Computed values

beta-Ga2O3 [C2/m] (+3% biaxial strain in the (010) plane, other dimensions held) was studied in r2SCAN+D3(BJ)-ATM, where its computed VBM–CBM gap equals 2.52 eV. In experiments on unstrained Ga2O3 (β, C2/m), the band gap is 4.6 eV.

thortveitite-type In2Si2O7 (uniaxially strained by -1.6% along [010]) was studied in evGW0@r2SCAN (remark: doubtful: the step to a band edge, which was taken from another method's bands, may not hold here), where its computed VBM–CBM gap equals 5.70 eV.

Within HSE06, tetragonal Ca2MgNP [P4/mmm] is found to have a computed VBM–CBM gap of 0.33 eV.

orthorhombic GaAs [Cmc21] was studied in TPSSh, where its computed VBM–CBM gap equals 1.15 eV. In experiments on GaAs (F-43m), the band gap is 1.42 eV (300 K, bulk).

Within r2SCAN, LiBaSeH [P4/nmm] is found to have a computed VBM–CBM gap of 2.45 eV.

Within HISS+SOC, orthorhombic Li2HgSiS2Se2 [Fmm2] is found to have a computed VBM–CBM gap of 2.79 eV.

hexagonal Sc3Ru3Ge2Si [P-62m] was studied in PBEsol+DMFT, where its computed VBM–CBM gap equals 0.00 eV.

Within HSE06, L12 PtPd3 [Pm-3m] (-2% biaxial strain in the (001) plane) is found to have a computed VBM–CBM gap of 0.00 eV.

Within HSE06, tetragonal Tl2MnCl5Br [I4mm] is found to have a computed VBM–CBM gap of 1.55 eV.

Cu2GaAlTe4 [I-42m] was studied in HISS+SOC, where its computed VBM–CBM gap equals 1.10 eV. In the lab, Cu2GaAlTe4 (alloy, I-42d) shows a band gap of 1.45 eV (nanostructure).

trigonal V2Re [P-3m1] was studied in HISS+SOC, where its computed VBM–CBM gap equals 0.00 eV.

BaB2GeO6 [R-3] was studied in PBEsol, where its computed VBM–CBM gap equals 4.24 eV.

Within HSE06, monoclinic Mg2As2O7 [C2/m] (under 15 GPa pressure) is found to have a computed VBM–CBM gap of 6.21 eV.

rhombohedral Mg2Zn2S3Te [R3m] was studied in SCAN0, where its computed VBM–CBM gap equals 2.17 eV.

hexagonal MgLi5 [P-62m] was studied in r2SCAN, where its computed VBM–CBM gap equals 0.00 eV.

Within vdW-DF-cx, orthorhombic AgSi2P3 [Imm2] is found to have a computed VBM–CBM gap of 0.00 eV.

tetragonal Cs2PoBrCl5 [I4mm] (biaxially strained by +2% in the (100) plane) was studied in PBEsol, where its computed VBM–CBM gap equals 3.06 eV.

ZnIn2TiO6 [R3] (-3% uniaxial strain along [0001]) was studied in HSE06, where its computed VBM–CBM gap equals 3.98 eV.

Within HSE06, WMoSi2C4 [P3m1] (+1% uniaxial strain along [0001]) is found to have a computed VBM–CBM gap of 0.00 eV.

monoclinic Ru2Co2Ni [P2/m] (biaxially strained by -1% in the (001) plane) was studied in HSE06, where its computed VBM–CBM gap equals 0.00 eV.

Within HSE06, trigonal Be5ZnO6 [P31m] is found to have a computed VBM–CBM gap of 7.07 eV.

Within MVS, YScC [P2/m] is found to have a computed VBM–CBM gap of 0.00 eV.

tetragonal CdZnSn2Sb4 [I-4] (under 4.5 GPa pressure) was studied in HSE06, where its computed VBM–CBM gap equals 0.71 eV.

MgZn2SSe2 [Imm2] was studied in TASK, where its computed VBM–CBM gap equals 3.46 eV.

Within PBE0-1/3, monoclinic BiInTe3 [P21/m] (remark: doubtful: the k-mesh, or the interpolation on it, may be too coarse) is found to have a computed VBM–CBM gap of 1.59 eV.

Within HSE06, monoclinic Li3H3P2 [Pm] is found to have a computed VBM–CBM gap of 2.72 eV.

tetragonal Ga3BN2P2 [P-4m2] was studied in HSEsol, where its computed VBM–CBM gap equals 1.02 eV.

tetragonal InAl2PAs2 [I-4m2] (-3% strain along the [110] axis, no transverse cell relaxation) was studied in HSE06, where its computed VBM–CBM gap equals 1.81 eV.

orthorhombic Ta3Ru4Cu [Pmmm] (uniaxially strained by +1.5% along [001]) was studied in HISS+SOC, where its computed VBM–CBM gap equals 0.00 eV.

Within TASK, rhombohedral ScCd3AlO6 [R3m] is found to have a computed VBM–CBM gap of 1.94 eV.

Within GW (G0W0@HSE06), cubic K2ScO6Cl [Fm-3m] is found to have a computed VBM–CBM gap of 3.51 eV.

tetragonal Pt5SiAs [P4/mmm] was studied in PBEsol, where its computed VBM–CBM gap equals 0.00 eV.